Calculated properties

With r2SCAN+rVV10, we obtain for cubic perovskite AgMgF3 a volume of 11.8 Å³/atom.
With r2SCAN meta-GGA, we obtain for Tl3VO4 (I-42m) a volume of 20.9 Å³/atom.
Calculations on Li4O(SO4) (C2) with r2SCANh yield a volume of 10.5 Å³/atom.
With DFT (PBE), we obtain for Li4In3I13 (P-43m) a volume of 87.2 Å³/atom.
Calculations on Ce3PbP (Pm-3m) with DFT (PBE) yield a volume of 31.2 Å³/atom.
With r2SCAN meta-GGA, we obtain for CaAu3Si2 (P6/mmm) a volume of 19.2 Å³/atom.
Calculations on Ba3SrLu2Bi2O12 (P-4m2) with r2SCAN meta-GGA yield a volume of 15.4 Å³/atom.
With r2SCAN meta-GGA, we obtain for NaYF4 (I4_1/amd) a volume of 13.0 Å³/atom.
Calculations on Fe3V2O8 (P-1) with r2SCAN+U yield a volume of 10.9 Å³/atom.
Calculations on BiCoF8 (Cmmm) with r2SCAN+U yield a volume of 13.5 Å³/atom.
Calculations on ScPtP (Pnma) with HSE06 hybrid DFT yield a volume of 15.7 Å³/atom.
With r2SCAN meta-GGA, we obtain for LiRhZn2 (Fm-3m) a volume of 13.2 Å³/atom.
With DFT (PBE), we obtain for Na5LiO3 (Cmme) a volume of 13.5 Å³/atom.
Calculations on Ca2PoCl2 (R-3m) with rev-vdW-DF2 yield a volume of 30.3 Å³/atom.
Calculations on Tl2Ag2TeS (Pmn21) with r2SCAN+rVV10 yield a volume of 24.9 Å³/atom.
Calculations on B6Se (Pmna) with r2SCAN+rVV10 yield a volume of 9.5 Å³/atom.
With r2SCAN meta-GGA, we obtain for CoPS (P2_1/c) a volume of 13.4 Å³/atom.
With r2SCAN+rVV10, we obtain for K2Fe3CuAs4 (Ima2) a volume of 20.9 Å³/atom.
Calculations on CsNi8Bi8 (P422) with r2SCAN+rVV10 yield a volume of 23.8 Å³/atom.
Calculations on CsCoF4 (P-62m) with r2SCAN+U yield a volume of 17.1 Å³/atom. In the lab, CsCoF4 (I-4c2) shows a volume of 16.57 Å³/atom (diffraction).
Calculations on VMnH6 (F-43m) with DFT (PBE) yield a volume of 6.0 Å³/atom.
With DFT (PBE), we obtain for AgBi3Te3S2 (C2/m) a volume of 31.1 Å³/atom.
With r2SCAN+rVV10, we obtain for β-RbCuC2 a volume of 24.2 Å³/atom. When it is measured, the volume is 24.47 Å³/atom (diffraction).
With r2SCAN+U, we obtain for NiFe3O6 (R3) a volume of 10.0 Å³/atom.